Calculated properties

Cu in Fm-3m by r2SCAN -> volume per atom 11.4 Å3/atom; vs measured: volume = 11.50 Å³/atom (diffraction)
RuCo2PdGe2 in P-6m2, hexagonal, external pressure of 10 GPa by PET-OMat-S (machine-learned potential) -> volume per atom 12.7 Å3/atom
TbNdNi2C8 in I4/mmm by PBE -> volume per atom 9.4 Å3/atom
MoW2 in Fmmm, orthorhombic by PET-OMat-S (machine-learned potential) -> volume per atom 16.0 Å3/atom
CuScOTe in Pmm2, orthorhombic by MACE-MPA-0 (machine-learned potential) (remark: doubtful: it relaxed to a cell whose proportions differ from the given one's by over 8%) -> volume per atom 18.7 Å3/atom
Pt2Co2SiGe in P3m1, trigonal by PBEsol -> volume per atom 13.4 Å3/atom
Mn13Sm2Dy2C4 in Cmmm, orthorhombic by PBE -> volume per atom 14.4 Å3/atom
TiGeSi2O8 in P3m1, trigonal, external pressure of 20 GPa by rigid-ion Morse (force field) -> volume per atom 17.0 Å3/atom
A15 Nb3Si by PET-OMat-S (machine-learned potential) -> volume per atom 16.8 Å3/atom; vs measured: Nb3Si (Pm-3m): volume = 18.79 Å³/atom (diffraction)
K3TaNb2O9 in P4mm by MACE-MPA-0 (machine-learned potential) -> volume per atom 13.5 Å3/atom
omega-Ti by PBEsol -> volume per atom 16.5 Å3/atom; vs measured: Ti (P63/mmc): volume = 17.66 Å³/atom (diffraction)
GaN by r2SCAN -> volume per atom 11.4 Å3/atom; vs measured: volume = 11.52 Å³/atom (diffraction)
ordered Si0.5Ge2.5P4 in Pm, monoclinic by PET-MAD-S 1.6 (machine-learned potential) -> volume per atom 22.9 Å3/atom
TiZrSr2O6 in Pmm2, orthorhombic by SevenNet-l3i5 (machine-learned potential) -> volume per atom 13.8 Å3/atom
cubic AlNdO3 by MACE-MPA-0 (machine-learned potential) -> volume per atom 10.8 Å3/atom; vs measured: AlNdO3 (R-3c): volume = 10.69 Å³/atom (diffraction)
ZnPb2STe2 in P3m1, trigonal by PBE -> volume per atom 36.1 Å3/atom